rhombohedral GeSi7C7Sn in R3m, arsenic substituting for carbon (site 4 of 7), x_As = 14.3%
functional: GFN1-xTB (tight binding)
N(E) within ~0.4 eV of EF: 0.191 states/eV per atom

TaCo2 in Fd-3m, Mn substituting for Ta, 25% Mn
functional: r²SCAN
N(E) within ~0.4 eV of EF: 0.962 states/eV per atom
spin polarisation of the electronic states near the Fermi level: -17.54 %
net μ_spin per cell: 14.81 Bohr magnetons
highest spin magnetic moment among all atomic sites: 3.605 Bohr magnetons

hcp Co in P63/mmc
functional: r²SCAN
N(E) within ~0.4 eV of EF: 0.834 states/eV per atom
spin polarisation of the electronic states near the Fermi level: -69.99 %
highest spin magnetic moment among all atomic sites: 1.852 Bohr magnetons
observed: ordered moment 1.71 μB (powder, for Co)

orthorhombic SnGeTe3 in Ima2, bismuth substituting for tin, substituted fraction x = 1/6
functional: DFT-LDA
N(E) within ~0.4 eV of EF: 0.377 states/eV per atom

TiMnFe4 in F-43m, Sc substituting for Ti, 1 in 4
functional: MS-PBEl
remark: doubtful
N(E) within ~0.4 eV of EF: 0.734 states/eV per atom
spin polarisation of the electronic states near the Fermi level: 0.46 %
net μ_spin per cell: 43.13 Bohr magnetons
highest spin magnetic moment among all atomic sites: 3.679 Bohr magnetons

tetragonal SrRu2GeAs in I4mm, neutral native strontium interstitial, 25 atoms per supercell
functional: rev-vdW-DF2
N(E) within ~0.4 eV of EF: 0.415 states/eV per atom

orthorhombic Ti5Al11 in Pmm2
functional: r2SCAN-L
N(E) within ~0.4 eV of EF: 0.674 states/eV per atom

theta-Al2Cu in I4/mcm, sodium substituting for aluminum, x_Na = 25%
functional: MS-PBEl
N(E) within ~0.4 eV of EF: 0.322 states/eV per atom